Simulation summary

K2MgZnAu2Se4 (C222)
functional: MS1
formation energy: -0.85 eV/atom

Heusler TiCu2Al
functional: DFT (r2SCAN)
EPC constant λ: 0.282
conduction-electron mean free path at 300 K: 7.516 nm

Cs3TeO4F (P-43m)
functional: hybrid DFT (HSE06)
formation energy: -1.68 eV/atom

CaAl2S4 (I422)
functional: DFT (PBEsol)
computed smallest valence-to-conduction band gap at the same k-point: 3.532 eV
observed: CaAl2S4 (Fddd): band gap = 4.63 eV (single crystal, 300 K, optical energy gap)